Computed values

GaBiS [C2/m] was studied in r2SCAN+D3(BJ), where its V/N equals 27.0 Å³ per atom.
Within DFT (PBEsol), Mn14VCo [P4/mmm] is found to have a crystallographic density D_x of 8.708 g cm⁻³, an avg. NN distance r_NN of 2.424 Å, a lattice parameter a of 4.929 Å, a unit cell dimension c of 6.900 Å and a mean distance between the vanadium site and the 12 closest atoms of 2.489 Å.
Sc2NiAl3 [R-3m] was studied in hybrid DFT (HSE06), where its lowest optical-branch frequency at the BZ center (negative for an imaginary mode) equals 134.4 cm-1.
La2FeGaC [P4/mmm] (on the lattice of Sc2FeGaC) was studied in r2SCAN+rVV10, where its density of states N(E) averaged over approximately E_F ± 0.2 eV equals 0.627 states/eV per atom, its spin polarization near the Fermi level equals 6.56 % and its maximum site-projected spin moment equals 0.845 Bohr magnetons.
Within DFT (PBEsol), Hf3TaAu8 [Immm] is found to have a density of states N(E) averaged over approximately E_F ± 0.4 eV of 0.376 states/eV per atom.
Y2IrZn [P4/mmm] was studied in hybrid DFT (HSE06) (remark: doubtful), where its average v_F equals 5.505 10⁵ m/s.
Within DFT (PBEsol), LaGaSe2 [Cm] is found to have a reciprocal of the direction-averaged inverse hole effective mass of 0.296 m_0.
MnAg5Al [P4/mmm] was studied in SevenNet-l3i5 (machine-learned potential) (remark: doubtful: it relaxed to a cell whose proportions differ from the given one's by over 8%), where its V/N equals 18.4 Å³ per atom.
Within r2SCAN+D3(BJ), C8H7BrO2Ru [P-1] (at 4 GPa) is found to have a lattice parameter a of 6.143 Å, a lattice constant b of 7.072 Å, a unit cell dimension c of 9.023 Å, a crystallographic density D_x of 2.843 g cm⁻³, an avg. NN distance r_NN of 1.227 Å and a shortest center-to-vertex distance in the H coordination polyhedron of 1.072 Å. In the lab, C8H7BrO2Ru (P-1) shows a = 6.108, b = 6.854, c = 11.658 Å (single crystal, 150 K, single-crystal X-ray diffraction, on the paper's own axes).
Within PET-MAD-S 1.6 (machine-learned potential), RaO [P63mc] is found to have an elastic Debye temperature θ_D of 75.46 K.
tetragonal copper nitroprusside (FeCuC5N6O) (+0.8% biaxial strain in the (110) plane) was studied in DFT (PBEsol), where its net magnetization equals 0.07 Bohr magnetons per atom.
Within MVS, Ba3Sc2HfO9 [P-3m1] (-1% biaxial strain in the (0001) plane) is found to have a density of states N(E) averaged over approximately E_F ± 0.4 eV of 0.786 states/eV per atom.
Within optB88-vdW, Ag7Al [Fmmm] is found to have a density of states N(E) averaged over approximately E_F ± 0.2 eV of 0.279 states/eV per atom.
Within DFT (r2SCAN), CdHg2S2Se [R3m] (-0.75% biaxial strain in the (0001) plane) is found to have a V/N of 26.9 Å³ per atom.
MnInSi [Pnma] (on the lattice of MnAlSi) was studied in hybrid DFT (HSE06), where its computed band gap equals 1.54 eV.
Within rVV10, HfVSe3Te [P3m1] is found to have a B_0 of 35 GPa.
IrSbTe [P213] (-1% biaxial strain in the (111) plane) was studied in hybrid DFT (HSE06), where its V/N equals 21.6 Å³ per atom.
Within DFT (r2SCAN), NbW4Mo5 [P4/mmm] (-2% uniaxial strain along [001]) is found to have a V/N of 15.8 Å³ per atom.
Within hybrid DFT (HSE06), CdSiH6 [R-3] (remark: doubtful: it includes the strain energy of another functional's geometry) is found to have a heat of formation of 0.22 eV/atom.
Within DFT (PBEsol), Sr3Li2Zn2Sb4 [P-3m1] is found to have an elastic modulus C44 of 8.13 GPa, a ν_H of 0.317, a polycrystalline longitudinal sound velocity of 3.534 km s⁻¹, a polycrystalline shear wave velocity of 1.831 km s⁻¹ and an elastic Debye temperature θ_D of 203.8 K.
tantalum dioxide [I41/a] (+3% shear strain between [110] and [001]) was studied in HSEsol, where its reciprocal of the direction-averaged inverse hole effective mass equals 2.433 m_0, its energy difference ΔE with respect to the unstrained lattice equals 3.369 meV per atom and its shear component of the stress tensor equals 3.139 GPa.
Within DFT (PBEsol), Ga3Al3P4As2 [P3m1] is found to have a reciprocal of the direction-averaged inverse hole effective mass of 0.251 m_0, a G_VRH of 46.40 GPa, a polycrystalline Young's modulus (Hill) of 116.7 GPa, an elastic modulus C11 of 150.4 GPa and an elastic modulus C12 of 49.18 GPa.
Within DFT (r2SCAN), Cs2MgPb [Cmcm] is found to have a V/N of 49.0 Å³ per atom.
Within DFT (PBEsol), Cs2NiCl5 [P4/mmm] is found to have a net magnetization of 0.00 Bohr magnetons per atom.